Calculated properties

Within r²SCAN+rVV10, tetragonal SRO (I4/mcm, no. 140) is found to have a density of states within about 0.4 eV of the Fermi level of 0.298 states/eV per atom, a spin polarisation near the Fermi level of -73.73 % and a largest spin moment on one atom of 1.442 μB. In experiments on SrRuO3 (Pnma), the ordered moment is 1.4 μB (for Ru, neutron powder diffraction). Within PBEsol, the (100) surface of Co6Pd (I4/mmm) (3.8 Å film) is found to have a density of states within about 0.2 eV of the Fermi level of 1.325 states/eV per atom, a spin polarisation near the Fermi level of -76.32 % and a largest spin moment on one atom of 1.968 μB. Within HSE06, a (010)-oriented surface of monoclinic Ga2AlP3 (Cc, no. 9) (5.8 Å thick layer) is found to have a computed band gap of 1.2 eV. A neutral H interstitial in PdAu12Ag3 (P4/mmm) (32-atom cell, from the pure elements) was studied in PET-MAD-S 1.6 (machine-learned potential), where its defect formation energy equals 0.6 eV. Within r2SCAN, tetragonal LaPd4Sn2 (P42/mnm, no. 136) (remark: doubtful: it includes the strain energy of another functional's geometry) is found to have an energy of formation of -0.7 eV per atom. A (001) film of ScPdIn2 (thickness: approx. 11 Å, indexing: ordered cell) was studied in optB88-vdW, where its density of states within about 0.2 eV of the Fermi level equals 0.624 states/eV per atom. Within HSE06, Si substituting for Ru (Si_{Ru}) in modified-fluorite ruthenium dioxide (1 out of 8) is found to have a density of states within about 0.4 eV of the Fermi level of 0.318 states/eV per atom. Ni substituting for Co (Ni_{Co}) in tetragonal ScRh2CoC (P4/mmm, no. 123) (1 out of 6) was studied in r2SCAN, where its density of states within about 0.4 eV of the Fermi level equals 0.374 states/eV per atom.